{"formula": "Ru3Ir7", "sg": "C2/m", "xc": "r²SCAN", "crystal density [g/cc]": 19.58, "ΔE vs. competing phases [meV atom⁻¹]": 5, "cohesive energy per atom [eV per atom]": 6.91, "N(E_F) [per eV per atom]": 0.83}
{"formula": "BiCuPtS₃", "sg": "P2₁2₁2₁", "xc": "r2SCAN+rVV10", "E_form [eV per atom]": -0.48}
{"formula": "HgZnSe2", "sg": "I-42d", "case": "(100) surface", "xc": "r²SCAN", "surface formation energy [J/m^2]": 0.35}
{"formula": "Sb₄As₃Se", "sg": "Pm", "xc": "r2SCAN+rVV10", "crystal density [g/cc]": 6.39, "ΔE vs. competing phases [meV atom⁻¹]": 76, "cohesive energy per atom [eV per atom]": 2.88, "N(E_F) [per eV per atom]": 0.36}
{"formula": "Cu₃Cd₂O₅", "sg": "Cmmm", "xc": "r²SCAN", "E_form [eV per atom]": -0.85}
{"formula": "HfZr2C3", "sg": "P-3m1", "case": "(10-12) surface", "xc": "r²SCAN", "workfunction [eV]": 4.08}
{"formula": "Co2Si-type distrontium germanide", "xc": "HSE06", "computed band gap E_g [eV]": 0.79}
{"formula": "Ca₂Mg₂As₂O", "sg": "I4/mmm", "xc": "r2SCAN+rVV10", "crystal density [g/cc]": 3.72, "ΔE vs. competing phases [meV atom⁻¹]": 6, "cohesive energy per atom [eV per atom]": 4.20}
{"formula": "TaMo4Si3", "sg": "I4/mcm", "case": "(101) surface", "xc": "r²SCAN", "workfunction [eV]": 4.33}
{"formula": "ScTi₂VC₃N", "sg": "Amm2", "xc": "r²SCAN", "computed band gap E_g [eV]": 0.00}
{"formula": "NaPr(CO₃)₂", "sg": "Pmc2₁", "case": "start: r²SCAN", "xc": "GW (G₀W₀@r2SCAN)", "remark": "4f levels left out", "computed band gap E_g [eV]": 8.16}
{"formula": "Sn₇MoO₁₆", "sg": "C2", "xc": "PBEsol", "bulk modulus B_0 [GPa]": 176}
{"formula": "scheelite-type PbWO4", "sg": "I41/a", "xc": "HSE06", "computed lowest direct bandgap [eV]": 4.44, "computed E_g^SOC [eV]": 4.07, "experiment": "band gap 3.9 eV (scheelite), optical gap 4.3 eV (exciton peak from polarized reflectivity)"}
{"formula": "Cu₂ZnSiSe₂S₂", "sg": "C2", "case": "Ni_{Cu}", "xc": "r2SCAN, against HSE06's band edges", "donor CTL below the CB minimum [eV]": 1.32, "depth of the defect's deepest level from the nearer band edge [eV]": 0.73, "acceptor ionisation energy (E_A − E_V) [eV]": 1.74, "defect capture barrier E_b (classical) [eV]": 1.89, "photon energy at the acceptor emission maximum [eV]": 1.15}
{"formula": "magnesium orthogermanate (Mg₂GeO₄)", "sg": "Fd-3m", "xc": "r2SCAN+rVV10", "self-trapped hole level depth [eV]": 1.83, "self-trapping energy of the hole polaron [eV]": 0.62}
{"formula": "MoO(SO₄)", "sg": "P4/n", "xc": "HSE06", "crystal density [g/cc]": 4.32, "ΔE vs. competing phases [meV atom⁻¹]": 43}
{"formula": "Ti₂FePd₉", "sg": "P4/mmm", "xc": "r²SCAN", "bulk modulus B_0 [GPa]": 192}
{"formula": "RbBiO2", "sg": "C2/c", "xc": "r²SCAN", "mean atomic volume [Å^3/atom]": 21.4}
{"formula": "Nb₃Se₃S", "sg": "P6₃/m", "case": "(10-10) surface plane", "xc": "r2SCAN+rVV10", "surface formation energy [J/m^2]": 0.86}
{"formula": "Hf₃ZnN", "sg": "Cmcm", "case": "Pᵢ", "xc": "r²SCAN", "change in total cell magnetisation on addition of one phosphorus atom [μ_B]": 0.00}
{"formula": "Y₄Se₃S₂", "sg": "C2/m", "case": "(201) surface plane", "xc": "PBEsol", "workfunction [eV]": 3.50}
{"formula": "Y₄SbS₂", "sg": "Cmcm", "xc": "r²SCAN", "crystal density [g/cc]": 5.18, "ΔE vs. competing phases [meV atom⁻¹]": 10, "cohesive energy per atom [eV per atom]": 5.27, "N(E_F) [per eV per atom]": 0.32}
{"formula": "ordered ZnSe₀.₇₅S₀.₂₅", "sg": "Pmm2", "xc": "r2SCAN+rVV10", "net magnetic moment μ [μB/atom]": 0.00}
{"formula": "AgPd₂Se₃", "sg": "P-3m1", "case": "neutral Va_{Ag}, Ag-rich", "xc": "r2SCAN+rVV10", "E_form [eV]": 0.87}